At the DFT-HSE06 level, MgV2O6 (C2/m) shows a computed band gap of 4.26 eV.

According to r²SCANh, Mg₃Se₁₆SnZn₁₂ (Cm) (spin-paired calculation) has a formation energy of -0.94 eV/atom.

At the r²SCANh level, AgMg15S16 (I4/mmm) shows a magnetic moment of 0.00 μB/atom.

At the r²SCAN+rVV10 level, As₅Ba₂K (Cmc2₁) shows a bulk modulus of 35 GPa.

According to DFT-HSE06, ilmenite CdTiO3 (R-3) has a computed band gap of 4.64 eV. Measurements on CdTiO3 (R-3) find a band gap of 4.0 eV (film, 151.04 nm, UV-Vis transmission).

At the DFT-HSE06 level, FeTaTe3 (P21/m) shows a computed least direct gap of 0.47 eV.

At the an optimally tuned hybrid (PBE-based) level, Ag₂GeMgO₄ (I4̄) shows a tuned share of exact exchange at short range of 41.3 % and a spread of the Wannier function that it's tuned on of 0.76 Å².

At the DFT-r2SCAN level, the (10-11) surface of Pt3Be2 (P-3m1) shows a work function of 5.18 eV.

At the DFT-r2SCAN level, Al₆Ru (Cmcm) shows a root-mean-square Fermi velocity of 4.75 10⁵ m/s.

According to r²SCAN+rVV10, AsCuHfSi (P4/nmm) has a density of 9.12 g/cm³, an energy above competing phases of 2 meV/atom, a cohesive energy of 5.29 eV/atom and a states at Fermi level of 0.15 per eV per atom.

At the DFT-r2SCAN level, the CoCuZr₄ (321) surface (I422) shows a surface energy of 1.87 J/m2.

At the DFT-r2SCAN level, the La₂MgO₆Pt (010) surface (P2₁/c) shows a surface energy of 1.60 J/m2.

According to DFT-HSE06, Cu₁₀Hg₃S₂₀Sn₅Zn₂ (C2) has a computed band gap with spin-orbit coupling of 0.86 eV.

At the DFT-r2SCAN level, Ba₁₈CdO₅₄Sr₃₅ (P1) shows a magnetic moment of 0.00 μB/atom.

At the DFT-r2SCAN level, AsBePSi (Cc) shows a formation energy of -0.37 eV/atom.

According to DFT-HSE06, Ba₇F₃₄Fe₇ (C2/m) has a computed band gap of 0.70 eV.

According to a fit to the RPA's screening (on r²SCAN's bands), CuAu-I ordered InGaAs2 (P-4m2) has an inverse range of the screening of 1.19 Å⁻¹.

According to DFT-r2SCAN, the Ba₇N₈O₁₆Ta₈Zr (001) surface (Pm) has a surface energy of 0.95 J/m2.

At the r²SCAN+rVV10 level, BiGa₂P (P4̄m2) shows a shear modulus of 35 GPa and a Young's modulus of 89 GPa.

At the DFT-r2SCAN level, CoNiAs2 (P-3m1) shows a shear modulus of 65 GPa and a Young's modulus of 172 GPa.

At the DFT-HSE06 level, tetragonal double perovskite GaO₆SbSr₂ shows a volume of 12.2 Å³/atom.

At the DFT-r2SCAN level, Ag₇S₃Se (Cm) shows a formation energy of -0.08 eV/atom.

According to DFT-r2SCAN, Ti6Co7 (R-3m) has a formation energy of -0.23 eV/atom.

At the DFT-r2SCAN level, the CuPS (111) surface (Pnma) shows a surface energy of 0.58 J/m2.

According to DFT-r2SCAN, Rh₁₃Ru₃ (Amm2) has a shear modulus of 175 GPa and a Young's modulus of 437 GPa.

According to DFT-r2SCAN, Sr4FeO6 (C2/c) has a shear modulus of 55 GPa and a Young's modulus of 139 GPa.

At the DFT-HSE06 level, Be₃Te₄Zn (P4̄3m) shows a computed least direct gap of 2.70 eV.

According to DFT-r2SCAN, Ag₈Y (I4/mmm) has a magnetic moment of 0.00 μB/atom.

According to DFT-HSE06, HgSeTl (P2₁/c) has a computed band gap of 1.20 eV.

At the DFT-r2SCAN level, BiCd₂K₃O₆ (C2/m) shows a density of 5.87 g/cm³, an energy above competing phases of -52 meV/atom and a cohesive energy of 3.43 eV/atom.

At the DFT-r2SCAN level, the HgSiTe₄Tl₂ (110) surface (I4̄2m) (remark: may be polar) shows a surface energy of 0.40 J/m2.

According to r²SCAN+U, the GeMgNiO₄ (100) surface (Pnma) has an ionization potential of 4.87 eV.